Calculated properties

At the PBE+D4 level, AgAl [P-6m2] (under -0.8% of biaxial strain in the (0001) plane) shows a density of states within about 0.4 eV of the Fermi energy of 0.256 states/eV per atom.
According to MACE-MPA-0+D3(BJ) (machine-learned potential), SnSiGe2O8 [P-1] has a ΔEf of -1.97 eV per atom.
According to PBEsol, a two-dimensional (2D) nanosheet of CdI2-type FeBr2 (3 layers) has a net spin moment of 1.33 μ_B/atom.
At the LDA level, a Cl(Se) center in ZrSSe [P-6m2] (1 in 8) shows a density of states within about 0.4 eV of the Fermi energy of 0.370 states/eV per atom.
At the PBE level, a V(O)^0 center in MnO [R-3m] (28-atom cell) shows an average outward breathing displacement of the defect's nearest neighbours of -0.098 Å and a maximum host-atom displacement of 0.099 Å.
At the optB88-vdW level, LaCo3NiZn [P-6m2] shows a calculated band gap of 0.00 eV.
At the PBE+U level, MnVO4 [Cmmm] shows a density of states within about 0.4 eV of the Fermi energy of 0.230 states/eV per atom, a spin polarisation in the vicinity of the Fermi level of 99.97 % and a largest atomic spin magnetic moment of 3.225 μ_B.
At the PBE+D3(BJ) level, a two-dimensional (2D) nanosheet of TiS2 [P-3m1] (3 layers) shows a mean nearest-neighbor separation of 2.410 Å, a height difference Δz between the highest and lowest atoms of 14.02 Å and a mean layer spacing of 5.575 Å.
At the PET-OMat-S (machine-learned potential) level, an In(Mo) center in MoReS2Te2 [Imm2] (1 in 4) shows a substitution energy E_sub of 2.53 eV.
At the PBEsol level, cubic SrZrO3 shows an atomic volume of 14.1 Å³/atom. When SrZrO3 (Pnma) is measured, the volume is 13.79 Å³/atom (diffraction).
At the r2SCAN level, Y3AlO6 [R3] shows an atomic volume of 12.6 Å³/atom.
According to PBE, the (010) surface of α-ZrSi [Pnma] (9.4 Å film) (remark: doubtful: it includes the strain energy of another functional's geometry) has an E_surf of 1.82 J m⁻².
At the LDA level, the tetragonal YOCl(1 0 0) surface (5.9 Å film) shows an ionisation energy of 6.58 eV.
According to LDA, a sheet of CdSn5O6 [Pmm2] (2 layers) (remark: doubtful) has an electron affinity of 3.47 eV.
At the PET-MAD-S 1.6 (machine-learned potential) level, Hf2V2CN3 [C2/m] shows a polycrystalline shear modulus in the Voigt-Reuss-Hill approximation of 136.8 GPa, a Hill Young's modulus EH of 351.1 GPa, a Hill-averaged Poisson ratio of 0.284, a polycrystalline P-wave velocity of 6.639 km s⁻¹, an aggregate shear-wave velocity VS of 3.649 km s⁻¹ and a Debye characteristic temperature from elastic data of 555.4 K.
At the MACE-MPA-0 (machine-learned potential) level, a two-dimensional (2D) nanosheet of WSSe [Pm] (1 layer) (remark: doubtful: it includes the strain energy of another functional's geometry) shows a ΔEf of -0.69 eV per atom.